Computed values

Calculations on calcite-type sodium nitrate ((0001) in-plane biaxial strain of -3%) with PET-MAD-S 1.6 (machine-learned potential) yield an atomic volume of 11.8 Å^3/atom. In experiments on unstrained NaNO3 (R-3c), the volume is 12.50 Å³/atom (diffraction).